DFT results

## tetragonal Ni2Co3Nb in P4/mmm
GAM results
electronic DOS in a window of about ±0.2 eV centered on the Fermi energy: 1.525 states/eV per atom
spin polarization near E_F: -71.70 %
largest single-site spin moment (m_max): 1.870 Bohr magnetons

## trigonal W2AlInO8 in P-3m1
DFT (PBEsol) results
remark: without LO-TO splitting
highest Γ-point phonon frequency: 1024 1/cm

## monoclinic PtHfS4 in P2/m
rev-vdW-DF2 results
electron band mass: 0.42 m_0

## rhombohedral SnAgAs in R-3m
DFT-LDA results
remark: doubtful: it includes the strain energy of another functional's geometry
formation energy: 0.09 eV/atom

## tetragonal USAs in P4/nmm
PBEsol+SOC results
remark: doubtful
magnetic moment: 0.52 μ_B/atom
experimental value: saturation moment per atom = 0.39 μB (4.2 K, spontaneous moment from easy-axis magnetisation)

## Cd2CrAl3O8 in R-3m, +1.12% shear strain between [11-20] and [0001]
HSE06 hybrid DFT results
largest single-site spin moment (m_max): 2.904 Bohr magnetons
energy relative to the unstrained structure: 0.275 meV per atom
shear component of the stress tensor: 0.719 GPa

## Zr2TiS2Se4 in P3m1, +2% biaxial strain in the (0001) plane
r²SCAN+D3(BJ) results
energy relative to the unstrained structure: 8.224 meV per atom
mean in-plane stress σ_∥ (positive = tensile): 2.769 GPa

## monoclinic Fe2NiSe4 in C2/m, (001)-plane biaxial strain: -2.25%
HSE06 hybrid DFT results
remark: doubtful
calculated VBM–CBM gap: 0.00 eV